Simulation summary

According to PBE, Cu3CdNiSe4 (space group P-43m) (remark: doubtful) has a formation energy of -0.17 eV/atom.

At the LDA+U level, Hg3S2Se (space group Imm2) (on the lattice of Cd3S2Se) shows a computed band gap of 0.00 eV.

In the lab, SiC (phase not stated) shows a formation enthalpy of -65.3 kJ/mol, or -0.338 eV/atom (298 K, marked uncertain). According to PBE, SiC (space group Imm2) has a formation energy of 0.33 eV/atom.

At the vdW-DF2 level, NaScHf2O6 (space group Pmm2) shows a volume of 14.4 Å³/atom.

According to GW (G₀W₀@PBE), SiGeN2O (space group P2_1) has a computed smallest direct gap of 5.990 eV.

At the PBEsol level, In2Ga2AsSb3 (space group Cm) (+0.5% biaxial strain in the (001) plane) shows a longest distance from Ga to its first shell of neighbours of 2.680 Å and a strain normal to the (001) plane of -0.406 %.

At the PBEsol level, La2LuAlO6 (space group P4/mmm) shows a formation energy of -3.25 eV/atom.

At the SCAN level, GaAlSe3 (space group Cm) (remark: doubtful: it includes the strain energy of another functional's geometry) shows a formation energy of -0.70 eV/atom.

In the lab, LiAs (P21/c) shows a volume of 18.01 Å³/atom (diffraction). According to PBEsol, LiAs (space group P6_3/mmc) has a volume of 16.1 Å³/atom.

According to PBEsol, Ge3Si3N8 (space group Pm) ([100] axis strained uniaxially by +3%) has a computed smallest direct gap of 2.897 eV.

According to PET-OMat-S (machine-learned potential), In3GaSbAs3 (space group R3m) has a bulk modulus of 47 GPa.

At the PBE+D3 level, Mg3Al2O6 (space group R3m) (+0.8% biaxial strain parallel to (0001)) shows a computed smallest direct gap of 3.630 eV.

According to r²SCAN, HfNbTi2O8 (space group Cmm2) has a largest spin moment on one atom of 0.401 μB.

Measurements on SrHfO3 (monoclinic) find a formation enthalpy of -1783.6 kJ/mol (298 K). According to PBE, SrHfO3 (space group Cmcm) (remark: doubtful: it includes the strain energy of another functional's geometry) has a formation energy of -3.40 eV/atom.

At the r²SCAN level, hcp La (space group P6_3/mmc) (remark: without LO-TO splitting) shows a highest zone-center phonon frequency of 58 cm-1.

At the LDA level, InGa2As3 (space group P3m1) shows a volume of 24.0 Å³/atom.

According to PBE+D3(BJ), Ru2Cl5Br (space group Amm2) (+3% biaxial strain parallel to (001)) (remark: doubtful) has an energy relative to the unstrained cell of 8.084 meV/atom.

At the PET-OMat-S (machine-learned potential) level, GaAl2Sb3 (space group P3m1) shows an elastic constant C44 of 25.59 GPa.

According to PBE, NaInO (space group F-43m) has a volume of 19.2 Å³/atom.

According to PBEsol, InAgO (space group P-42m) has a formation energy of -0.22 eV/atom.

According to PBE, AgCu5Sb2 (space group Amm2) (+2% biaxial strain parallel to (001)) has a volume of 16.3 Å³/atom.

At the MACE-MPA-0 (machine-learned potential) level, NbTa2Si6 (space group C222) shows a lowest optical phonon at the zone centre (negative if imaginary) of 123.8 cm⁻¹.

At the LDA level, MoReS4 (space group Pm) (+1% uniaxial strain along [100], other dimensions held) shows a density of states within about 0.2 eV of the Fermi level of 0.522 states/eV per atom.

According to r²SCAN, Hf2ZrGeO8 (space group P2/m) (-1.5% biaxial strain in the (001) plane) has a computed smallest direct gap of 3.285 eV.

According to PBEsol, Hf3ZrS8 (space group I-42m) has a mean electron effective mass of 0.22 m_e.

At the PBE+D3(BJ) level, AlB3N4 (space group Pmm2) (pressurized to 4.5 GPa) shows a lattice constant a of 2.628 Å, a lattice constant b of 5.855 Å, a lattice constant c of 4.690 Å, a density of 2.656 g/cm³, a mean distance to the nearest neighbour of 1.494 Å and a shortest distance from B to its first shell of neighbours of 1.362 Å.

At the PBE+D3(BJ) level, ZrSn3S8 (space group C2/m) ([010] axis strained uniaxially by +1%) (remark: doubtful: the k-points may have missed a band edge, or a crossing of bands) shows a computed band gap of 0.17 eV.

At the HSE06@PBE level, CaHfTa2O8 (space group P2) shows a computed smallest direct gap of 5.968 eV.

Experimentally, GeBi4Te7 (P-3m1) has a band gap of 0.17 eV (layered, alternating Bi2Te3 quintuple and GeBi2Te4 septuple layers, PbBi4Te7 type, single crystal, 23 K, ARPES). According to MS2, GeBi4Te7 (space group P-3m1) has a computed smallest direct gap of 0.422 eV.

According to rev-vdW-DF2, TaWCr2P4 (space group Amm2) has a volume of 13.8 Å³/atom.

At the GW (G₀W₀@PBE) level, MgZnGe2O6 (space group R3) shows a computed band gap of 5.07 eV.

According to r²SCAN+D3(BJ), Al3B5Sb8 (space group P3m1) has a volume of 21.0 Å³/atom.